{"formula": "neodymium hexaboride", "sg": "Pm-3m", "xc": "r²SCAN0", "formation energy [eV per atom]": -0.57, "experimental value": "formation enthalpy = -327 kJ/mol (at 298 K)"}
{"formula": "La3S4", "sg": "I-43d", "xc": "rev-vdW-DF2", "bulk modulus [GPa]": 82, "experimental value": "bulk modulus = 74 GPa"}
{"formula": "C15 NbCo2", "xc": "PBE", "magnetic moment [μB per atom]": 0.13}
{"formula": "KEuSiS4", "sg": "P21", "xc": "r²SCAN0", "volume [Å³ per atom]": 25.4, "experimental value": "volume = 24.64 Å³/atom (170 K, diffraction)"}
{"formula": "A15 Nb3Al", "sg": "Pm-3n", "xc": "B3LYP", "magnetic moment [μB per atom]": 0.00}
{"formula": "B2 PdAl", "xc": "r²SCAN", "cohesive energy [eV per atom]": 4.74}
{"formula": "cubic gallium monophosphide", "xc": "r²SCAN+rVV10", "bulk modulus [GPa]": 90, "experimental value": "bulk modulus = 88.7 GPa (zincblende)"}
{"formula": "beryllium", "sg": "P6_3/mmc", "xc": "PBE0", "remark": "the same as without the splitting, since it has no polar mode", "highest phonon at Γ with LO-TO splitting [cm⁻¹]": 715}